Calculated properties

Ca2CoGe3 (P6/mmm)
functional: DFT (PBE)
largest local spin magnetic moment μ_spin: 1.450 Bohr magnetons

CuGd2O4 (I4/mmm), -1.5% axial strain in the [001] direction
functional: DFT (PBEsol)
largest local spin magnetic moment μ_spin: 6.896 Bohr magnetons

VCsBr3 (P63/mmc), +3% (10-10) biaxial strain
functional: DFT (PBEsol)
remark: not the ground state
largest local spin magnetic moment μ_spin: 2.486 Bohr magnetons
strain energy: 5.757 meV/atom
mean in-plane stress (negative in compression): 0.936 GPa
experiment: unstrained VCsBr3 (CsNiCl3 type, P63/mmc): ordered moment = 1.8 μB (for V, extrapolated to 0 K, neutron diffraction)

PbHgGd (P63/mmc)
functional: DFT (r2SCAN)
largest local spin magnetic moment μ_spin: 6.919 Bohr magnetons

MnBiS2Cl (C2/m), +3% biaxial strain in the (001) plane, other dimensions held
functional: SCAN
largest local spin magnetic moment μ_spin: 4.501 Bohr magnetons

VTaS5 (Pm), under 0.5 GPa pressure
functional: DFT (PBE)
remark: doubtful
largest local spin magnetic moment μ_spin: 0.362 Bohr magnetons

Ti4CrC5 (C2/m)
functional: DFT (PBE)
largest local spin magnetic moment μ_spin: 1.060 Bohr magnetons

Cu2CoSnSe4 (C2)
functional: DFT (PBEsol)
largest local spin magnetic moment μ_spin: 1.946 Bohr magnetons

Co2Fe2YGe2 (Pnnm)
functional: DFT (PBE)
largest local spin magnetic moment μ_spin: 2.330 Bohr magnetons

Co8CrZr3 (R3m)
functional: DFT (PBE)
largest local spin magnetic moment μ_spin: 2.960 Bohr magnetons

Cd3CoC4O12 (R-3)
functional: PBE+U
largest local spin magnetic moment μ_spin: 2.760 Bohr magnetons

monoclinic MnSb2S4
functional: DFT (LDA)
largest local spin magnetic moment μ_spin: 4.144 Bohr magnetons

Fe2SrP4O14 (P-1), spins antiparallel between neighbouring (001) planes
functional: DFT (r2SCAN)
largest local spin magnetic moment μ_spin: 3.979 Bohr magnetons

Zn6CuGd3Mg8 (P-62m)
functional: PBE+U
largest local spin magnetic moment μ_spin: 7.010 Bohr magnetons

cubic perovskite NiKF3, -1.5% (001) biaxial strain
functional: hybrid DFT (HSE06)
largest local spin magnetic moment μ_spin: 1.747 Bohr magnetons
experiment: unstrained NiKF3 (perovskite, Pm-3m): ordered moment = 2.2 μB (for Ni)

YbMn2Sb2 (P-3m1), -3% biaxial strain in the (0001) plane, other dimensions held
functional: r2SCAN+rVV10
remark: 4f levels left out; 4f moments left out
largest local spin magnetic moment μ_spin: 4.127 Bohr magnetons
strain energy: 18.84 meV/atom
mean in-plane stress (negative in compression): -4.151 GPa
experiment: unstrained YbMn2Sb2 (trigonal CaAl2Si2-type, P-3m1): ordered moment = 3.6 μB (for Mn, neutron diffraction)

MnTlRbO4 (P1)
functional: DFT (r2SCAN)
largest local spin magnetic moment μ_spin: 0.930 Bohr magnetons

FeOF (Pmn21), -1.2% (001) biaxial strain
functional: DFT (PBEsol)
largest local spin magnetic moment μ_spin: 3.524 Bohr magnetons
strain energy: 2.308 meV/atom
mean in-plane stress (negative in compression): -2.041 GPa
experiment: unstrained FeOF (P42/mnm): ordered moment = 4.8 μB (for Fe, 4.2 K)

CrZnKF6 (Imma)
functional: DFT (r2SCAN)
largest local spin magnetic moment μ_spin: 2.870 Bohr magnetons

Ni2SiO4 (Fd-3m), -1.2% (111) biaxial strain
functional: AM05
largest local spin magnetic moment μ_spin: 1.552 Bohr magnetons
experiment: unstrained Ni2SiO4 (Pnma): ordered moment = 2.08 μB (for Ni, 2 K, neutron powder diffraction)

SnMn3SeO8 (Fdd2)
functional: DFT (r2SCAN)
largest local spin magnetic moment μ_spin: 3.690 Bohr magnetons

Ni20B6Sn3 (Fm-3m), -3% axial strain in the [111] direction
functional: DFT (r2SCAN)
largest local spin magnetic moment μ_spin: 0.066 Bohr magnetons
strain energy: 7.581 meV/atom
tension-positive uniaxial stress: -8.007 GPa

Mn4LiO8 (R-3m)
functional: DFT (PBEsol)
largest local spin magnetic moment μ_spin: 2.314 Bohr magnetons

SrEuAl8 (Cmmm)
functional: r2SCAN+D3(BJ)
largest local spin magnetic moment μ_spin: 6.519 Bohr magnetons